First-principles data

When Pt3Ga (Pm-3m) is measured, the formation enthalpy is -165 kJ/mol (powder, direct synthesis calorimetry at 1373 K).
Q: What does r²SCAN give for intermetallic Pt$_{3}$Ga (space group I4/mmm)?
A: The energy of formation is -0.34 eV per atom.

Task: estimate the r²SCAN result for intermetallic VFe (space group P4/nmm).
Answer: energy of formation -0.11 eV per atom

Q: What does r2SCAN+rVV10 give for rubidium potassium beryllium arsenide (Rb$_{2}$K$_{2}$BeAs$_{2}$) (space group R-3m)?
A: The energy of formation is -0.54 eV per atom.

Q: What does r²SCAN give for thallium gold sulfide (TlAu$_{3}$S$_{2}$) (space group P-3m1)?
A: The energy of formation is -0.19 eV per atom.

Task: estimate the r²SCAN result for PrMg3Bi4 (space group P-3m1).
Answer: energy of formation -0.45 eV per atom

Measurements on RuSi2 (phase not stated) find a formation enthalpy of -16 kcal/mol, or -0.231 eV/atom (298 K).
Task: estimate the r²SCAN result for ruthenium silicide (RuSi$_{2}$) (space group Fm-3m).
Answer: energy of formation -0.23 eV per atom

Task: estimate the r²SCAN result for radium bismuth protactinium oxide (Ra$_{2}$BiPaO$_{6}$) (space group R-3).
Answer: energy of formation -2.91 eV per atom

Task: estimate the r²SCAN result for Fe6ZnGa (space group R-3m).
Answer: energy of formation -0.01 eV per atom